Computed values

Ga5Ca5Si3H2 [R3m, no. 160] by r2SCAN → magnetic moment 0.00 μB per atom
BaHBO2 [P21/c, no. 14] by r2SCAN → calculated density 4.28 g cm⁻³, decomposition energy (negative if stable) 45 meV atom⁻¹, cohesion energy 5.50 eV atom⁻¹
MoScO4 [C2/m, no. 12] by HSE06 → calculated smallest direct gap 1.99 eV
InLi5B4 [P2/m, no. 10] by PBEsol → ω_log 31.3 meV, clean-limit London penetration depth 50 nm, ξ_clean 455 nm, relative width of the superconducting gap distribution on the Fermi surface 252 %, product λ⟨ω²⟩ of EPC constant and mean square phonon frequency 1550 meV²
CuYLu2 [P4/mmm, no. 123] by r2SCAN → E_f -0.08 eV atom⁻¹
AlSiCN [P3m1, no. 156] by r2SCAN → calculated density 3.24 g cm⁻³, decomposition energy (negative if stable) 38 meV atom⁻¹, cohesion energy 6.09 eV atom⁻¹
Mo2TiB4 [Immm, no. 71] by r2SCAN → E_f -0.75 eV atom⁻¹
MgSr [Pm-3m, no. 221] by linear response in PBEsol → electron-phonon coupling constant λ 0.32
CaBeAsF [P4/nmm] by Boltzmann equation in r2SCAN → direction-averaged lattice contribution to the thermal conductivity at room temperature from Boltzmann transport theory at the r2SCAN level 9.88 W m-1 K-1
Zn2SrAs2 [P-3m1, no. 164] by r2SCAN+rVV10 → E_f -0.81 eV atom⁻¹
CuRhZr4 [P4/mmm, no. 123] by r2SCAN → magnetic moment 0.00 μB per atom
InSr2Ge2 [P4/mbm, no. 127] by PBEsol with the coupling to phonons → Sommerfeld coefficient 10.03 mJ/(mol K²)
VAuCu2Se4 [P-42m, no. 111] by r2SCAN → magnetic moment 0.00 μB per atom
TcTaHf [P4/nmm, no. 129] by r2SCAN (remark: the magnetic order is undecided) → maximum local magnetic moment 0.24 μB, μ_0M_s 0.00 T, magnitude of the spin polarisation of the Fermi-level density of states 0.0 %, magnetic energy difference ΔE = E_other − E_FM (lowest-energy other order) -0.3 meV per magnetic atom
AuK2As [Cmcm, no. 63], start: r²SCAN by GW (G₀W₀@r2SCAN) → calculated bandgap 1.91 eV
laurite (ruthenium disulphide) by HSE06 → calculated smallest direct gap 2.12 eV [experiment: smallest direct gap = 1.85 eV]
SbAsO3 [P21/c] by r2SCAN+rVV10 → average volume per atom 16.8 A^3/atom [experiment: volume = 16.33 Å³/atom (diffraction)]
βII-trilithium vanadate by r2SCAN → ion-clamped dielectric constant 3.06, minimum optical phonon frequency at q = 0 145 cm^-1, maximum zone-center phonon frequency with LO-TO splitting 941 cm^-1, mean polar phonon frequency 449 cm^-1
Al5Zr8Sc7 [P4/m, no. 83] by r2SCAN (remark: the magnetic order is undecided) → maximum local magnetic moment 0.19 μB, μ_0M_s 0.05 T, magnitude of the spin polarisation of the Fermi-level density of states 3 %, magnetic energy difference ΔE = E_other − E_FM (lowest-energy other order) 0.0 meV per magnetic atom
AgSr2BiS4 [Cmmm] by HSE06 → calculated smallest direct gap 2.44 eV
RuLi [Pm-3m, no. 221] by r2SCAN → magnetic moment 0.79 μB per atom
ZrNaS2 [P63/mmc, no. 194] by PBE → magnetic moment 0.00 μB per atom
Ba2AgO4H [Cm, no. 8] by r2SCAN → average volume per atom 16.9 A^3/atom
ZnIr2Hf [Fm-3m, no. 225] by r2SCAN → lowest principal value of ρ_e-ph at room temperature from the r2SCAN functional 8.38 μΩ·cm, ratio of the largest to the smallest principal resistivity calculated with r2SCAN 1, r2SCAN electron-phonon resistivity at 77 K in the Ziman approximation 1.54 μΩ·cm, r2SCAN phonon-limited TCR at room temperature 0.352 % per K, Drude relaxation time at room temperature (r2SCAN) 99.9 fs, intraband plasma energy at the r2SCAN level 2.42 eV
NaGa3 [I-4m2] by r2SCAN → E_f -0.12 eV atom⁻¹
HgCsSbSe3 [Cmcm, no. 63], gap: own, wavelength: 2000, thickness: 500 by r2SCAN+rVV10 with independent particles and r2SCAN+rVV10's gap, at 2000 nm → refractive index at 2000 nm 3.74, birefringence Δn at 2000 nm 1.873
AlAuMg [F-43m, no. 216] by r2SCAN → calculated density 6.95 g cm⁻³, decomposition energy (negative if stable) 65 meV atom⁻¹, cohesion energy 3.36 eV atom⁻¹, Fermi-level density of states 0.38 per eV per atom
Li2N2O5 [C2, no. 5] by r2SCAN+D4 → average volume per atom 10.2 A^3/atom
CdBa2Se3 [Pnma, no. 62] by r2SCAN with independent particles and HSE06's gap → α(589 nm) 0.00 per μm
LaAu5 [F-43m] by r2SCAN → lowest principal value of ρ_e-ph at room temperature from the r2SCAN functional 71.55 μΩ·cm, ratio of the largest to the smallest principal resistivity calculated with r2SCAN 1, r2SCAN electron-phonon resistivity at 77 K in the Ziman approximation 16.84 μΩ·cm, r2SCAN phonon-limited TCR at room temperature 0.34 % per K, Drude relaxation time at room temperature (r2SCAN) 5.6 fs, intraband plasma energy at the r2SCAN level 3.49 eV
InSCl [P21/m] by r2SCAN+rVV10 → E_f -1.05 eV atom⁻¹
ScCuSn [P63mc], compare: structure by RPBE against the same structure → RPBE energy above the lower-energy polymorph in the attempt's report 2 meV atom⁻¹